Q: What does DFT-PBEsol give for dimanganese antimonide (space group No. 129) (FM state)?
A: The lattice parameter a is 3.865 angstrom, the c-axis length is 6.222 angstrom, the ρ<sub>calc</sub> is 8.278 g/cm^3 and the mean nearest-neighbour (NN) spacing is 2.614 angstrom.
As measured, Mn2Sb (P4/nmm) has a density of 7 g/cm³. As measured, Mn2Sb (tetragonal Cu2Sb-type, P4/nmm) has a = 4.078, c = 6.557 Å.

Task: estimate the DFT-r2SCAN result for Al<sub>3</sub>In<sub>2</sub>Sc<sub>2</sub>N<sub>7</sub> (space group No. 160) ((0001) biaxial strain, ε = -2%).
Answer: lattice parameter a 3.023 angstrom, c-axis length 53.57 angstrom, ρ<sub>calc</sub> 5.859 g/cm^3, mean nearest-neighbour (NN) spacing 2.131 angstrom, shortest N nearest-neighbour distance 2.064 angstrom and d<sub>max</sub> from N to its first coordination shell 2.276 angstrom